Simulation summary

vdW-DF gives VCu (#51) (constrained to the VPt lattice) a calculated energy band gap of 0.00 eV.

DFT-HSE06 gives Li2GeSe3 (#44) a min. optical phonon freq. at Γ (imag. as negative) of 53.15 cm-1.

AM05 gives KScTi2O6 (#44) (remark: doubtful) a conduction-band effective mass of 1.27 m₀.

MVS predicts that TaWMo2S8 (#156) has a calculated energy band gap of 0.00 eV.

DFT-PBEsol gives SrCaLa4In2N2 (#139) (+1.2% axial strain in the [110] direction) an atomic volume of 26.0 Å^3/atom.

PET-OMAD-S (machine-learned potential) gives PbHg3ZnTe5 (#160) (constrained to the CdHg3ZnTe5 lattice) (remark: without LO-TO splitting) a top zone-centre optical mode of 193 cm-1.

DFT-r2SCAN predicts that HfPtPd2 (P4/mmm) has a min. optical phonon freq. at Γ (imag. as negative) of 103.5 cm-1.

HSE12s gives Ti5Cu (#123) a calculated energy band gap of 0.00 eV.

DFT (LDA) gives CsLiSe (P-6m2) a formation enthalpy of -1.20 eV atom⁻¹.

DFT-HSE06 gives CuAl (#191) an atomic volume of 15.2 Å^3/atom. In the lab, CuAl (C2/m) shows a volume of 14.03 Å³/atom (diffraction).

DFT-HSE06 predicts that IrAl2 (#189) has an atomic volume of 14.4 Å^3/atom.

DFT-HSE06 gives ZrAu2In (Pmmm) (remark: doubtful) a Fermi velocity averaged over the Fermi surface of 7.540 10⁵ m/s.

DFT-r2SCAN predicts that TlYTe2 (#160) (remark: without LO-TO splitting) has a top zone-centre optical mode of 174 cm-1.

r2SCAN+SOC predicts that V2Al (#69) has a density of states N(E) averaged over approximately E_F ± 0.2 eV of 0.781 states/eV per atom and a Fermi velocity averaged over the Fermi surface of 3.310 10⁵ m/s.

r2SCAN+D3(BJ)-ATM predicts that FrAgCu2Te2 (#12) has a static dielectric constant κ of 7.4.

PET-OMat-S (machine-learned potential) gives WPdCu (#63) a B_0 of 208 GPa.

TPSS gives SrMg2N2 (#164) (under biaxial strain of +2% in the (0001) plane, other dimensions fixed) a calculated lowest direct band-gap energy E_dir of 1.719 eV.

DFT (LDA) predicts that OsHBr6 (#12) (at 4 gigapascals) has a largest atomic spin magnetic moment of 0.878 μB.

DFT-PBEsol predicts that rocksalt ScS (#225) (-2.25% axial strain in the [001] direction) has a density of states N(E) averaged over approximately E_F ± 0.2 eV of 0.491 states/eV per atom, a Fermi velocity averaged over the Fermi surface of 7.643 10⁵ m/s, a strain energy of 8.245 meV per atom and an applied uniaxial stress (σ > 0 for tension) of -7.077 GPa.

DFT-PBEsol predicts that MgSiO3 (R3c) (remark: without LO-TO splitting) has a top zone-centre optical mode of 831 cm-1. In experiments on MgSiO3 (R-3), the highest zone-centre phonon is 802 cm⁻¹ (powder, 293 K, Raman spectroscopy).

DFT (LDA) gives In3AlAs4 (#160) an atomic volume of 26.2 Å^3/atom.

DFT-r2SCAN gives NiPt (#166) a density of states N(E) averaged over approximately E_F ± 0.2 eV of 0.618 states/eV per atom, a Fermi velocity averaged over the Fermi surface of 5.454 10⁵ m/s, a degree of spin polarisation around E_F of -42.61 % and a largest atomic spin magnetic moment of 0.984 μB. Experiment gives Ni0.5Pt0.5 (alloy, Fm-3m) an ordered moment of 0.28 μB (for Ni, magnetic diffuse neutron scattering).

LDA (VWN) predicts that NaAgF2 (P63/mmc) (remark: doubtful) has a direction-averaged hole mass m_h (harmonic mean) of 8.754 m₀.

PBEsol+SOC gives L12 Pt3Ag (#221) (ε_biax = +0.8% in the (001) plane) a Fermi velocity averaged over the Fermi surface of 3.528 10⁵ m/s.

DFT-r2SCAN gives Ba4MgS5 (R-3m) a ρ of 4.106 g/cm^3, an avg. NN distance r_NN of 3.070 Å, an a-axis length of 4.373 Å, a c-axis lattice parameter of 53.77 Å and an avg. NN distance at the S site (6 neighbors) of 3.103 Å.

DFT-HSE06 gives IrPt3Rh4 (#166) (at 3 gigapascals) a calculated energy band gap of 0.00 eV.

r2SCANh gives RbTl2NbSe4 (#121) (at 1 gigapascals) a calculated lowest direct band-gap energy E_dir of 2.717 eV.

TASK gives GaSbTa2O8 (#3) a direction-averaged hole mass m_h (harmonic mean) of 1.142 m₀.

DFT-r2SCAN predicts that LuLi2GaS4 (#82) has a calculated lowest direct band-gap energy E_dir of 3.634 eV.

DFT-r2SCAN predicts that Sc2AlHg (#225) has a calculated energy band gap of 0.00 eV.

RS-DDH gives RbLiGeF6 (#149) a calculated lowest direct band-gap energy E_dir of 12.38 eV.

r2SCAN+rVV10 gives WSnSSe3 (#31) a density of states N(E) averaged over approximately E_F ± 0.4 eV of 0.346 states/eV per atom.